GLLB-SC gives Al3GaN4 in C2/m (external pressure of 4 GPa) a calculated band gap of 5.54 eV. In experiments on Al3GaN4 (alloy, P63mc), the band gap is 5.2 eV (film, doped, 295 K, photoluminescence).
HSE12s gives AuIRb2 in P4/mmm a calculated band gap of 1.74 eV.
vdW-DF gives Al7Cu in P4/mmm (keeping the AgAl7 lattice) a calculated band gap of 0.00 eV.
HSE06 predicts that Mg2NiO3 in Immm (uniaxially strained by -0.5% along [100]) has a calculated band gap of 5.27 eV.
HSE06 gives BeHg3S3Te in R3m (uniaxially strained by -1.6% along [1-100]) a calculated band gap of 1.19 eV.
LDA gives HfO4Zn2 in C2/m ((010) biaxial strain, ε∥ = +1%, ε⊥ = 0) a calculated band gap of 2.68 eV.
evGW0@r2SCAN predicts that In8NP7 in P-4m2 has a calculated band gap of 0.43 eV.
PBEsol gives zinc-blende BeS in F-43m a calculated band gap of 2.91 eV. Experiment gives it a band gap of 5.5 eV.
LAK predicts that As5Ca5P3 in Cm has a calculated band gap of 1.48 eV.
r2SCAN-L predicts that Si3C in C2/m (+1.5% biaxial strain in the (001) plane) has a calculated band gap of 0.00 eV.
BEEF-vdW predicts that ZnInGaSe4 in I-4 has a calculated band gap of 0.94 eV.
HSE06 gives GeSbSc in P4/nmm a calculated band gap of 0.00 eV.
HSE06 predicts that Cd2Se2SnTe in C2/m has a calculated band gap of 0.00 eV.
r2SCAN predicts that stannite CdCu2SiTe4 in I-42m ((110) biaxial strain, ε = +3%) has a calculated band gap of 0.36 eV.
LDA gives Ba2CuO2F in R-3m a calculated band gap of 2.12 eV.
HISS predicts that HfTa in Fd-3m (keeping the HfW lattice) has a calculated band gap of 0.00 eV.
TASK gives BaN8OSi6 in Imm2 (external pressure of 9 GPa) a calculated band gap of 5.98 eV.
HSE06+D3 gives As2S6Ti in R3 ((0001) biaxial strain, ε = -0.75%) a calculated band gap of 2.20 eV.
HLE16 predicts that CuSSe2SnY in Cc ((100) biaxial strain, ε = -1.2%) has a calculated band gap of 2.00 eV.
LDA predicts that anatase TiO2 in I41/amd (+0.5% uniaxial strain along [110]) has a calculated band gap of 1.99 eV. As measured, unstrained TiO2 (anatase, I41/amd) has a band gap of 3.2 eV.
LDA+SOC gives MoP5Ta2Zr2 in P-6m2 a calculated band gap of 0.00 eV.
HSE06 predicts that YSbO4 in P21/c has a calculated band gap of 4.05 eV.
HSE06 gives As3B4N in P-43m a calculated band gap of 0.93 eV.
rev-vdW-DF2 gives Al2Fe7 in P-3m1 (external pressure of 6 GPa) a calculated band gap of 0.00 eV.